First-principles data

rock-salt lithium iodide, -2% [001] uniaxial strain; GW (G0W0 from PBE); calculated E$_g$ (direct) 6.273 eV; vs lab value: unstrained LiI (Fm-3m): band gap 6.4 eV
frankdicksonite (barium fluoride); PBEsol; bulk modulus 63 GPa; vs lab value: bulk modulus 58.38 GPa (fluorite, single crystal, 298 K, adiabatic, from single-crystal constants, ultrasonic pulse)